| crystal | symmetry | method | volume [A^3/atom] | expt. |
|---|---|---|---|---|
| TaMoRe2 | #225 | r2SCAN meta-GGA | 15.7 | - |
| CaIr2Al | R-3m | r2SCAN meta-GGA | 17.4 | - |
| CeNiAsN | #129 | r2SCAN meta-GGA | 16.3 | - |
| WMoAs2Se2 | Amm2 | r2SCAN meta-GGA | 20.3 | - |
| rhombohedral perovskite cesium tribromogermanate | - | r2SCAN meta-GGA | 36.7 | - |
| MgGa2Ge2O8 | #147 | r2SCAN meta-GGA | 12.7 | - |
| SrIrSi3 | #107 | r2SCAN meta-GGA | 18.2 | - |
| HfCu2Zn | #225 | r2SCAN meta-GGA | 14.3 | - |
| Th2Mo2C3 | #12 | DFT (PBEsol) | 15.6 | - |
| BeGa2Se4 | #121 | r2SCAN meta-GGA | 22.5 | - |
| alpha-gallium(III) fluoride | - | r2SCAN meta-GGA | 11.5 | volume 11.77 Å³/atom (293 K, diffraction) |
| Na3PS4 | I-43m | DFT (PBEsol) | 20.8 | Na3PS4 (P-421c): volume 21.44 Å³/atom (300 K, diffraction) |
| Na4BaTe2 | P21/m | r²SCAN+rVV10 | 37.0 | - |
| Sc2Zr3S7 | #12 | r2SCAN meta-GGA | 20.1 | - |
| K2Na2BeP2 | #166 | r²SCAN+rVV10 | 27.3 | - |
| NaMg2In4 | #123 | r2SCAN meta-GGA | 26.9 | - |
| calcium titanosilicate (CaTiSiO5) | #15 | r2SCAN meta-GGA | 11.5 | volume 12.44 Å³/atom (diffraction) |
| Na4AgPbBi2 | #6 | r²SCAN+rVV10 | 28.8 | - |
| AuBrCl2 | #15 | rev-vdW-DF2 | 27.6 | - |
| Na3Be2(N3)N2 | #41 | r2SCAN meta-GGA | 11.7 | - |
| CsSi4(SeH)3Se7 | #1 | r²SCAN+rVV10 | 28.4 | - |
| CeRhSn | #189 | r2SCAN meta-GGA | 21.9 | - |
| B2 TiOs | Pm-3m | r2SCAN meta-GGA | 14.6 | volume 14.47 Å³/atom (diffraction) |
| Rh2CuH3 | #164 | r2SCAN meta-GGA | 7.9 | - |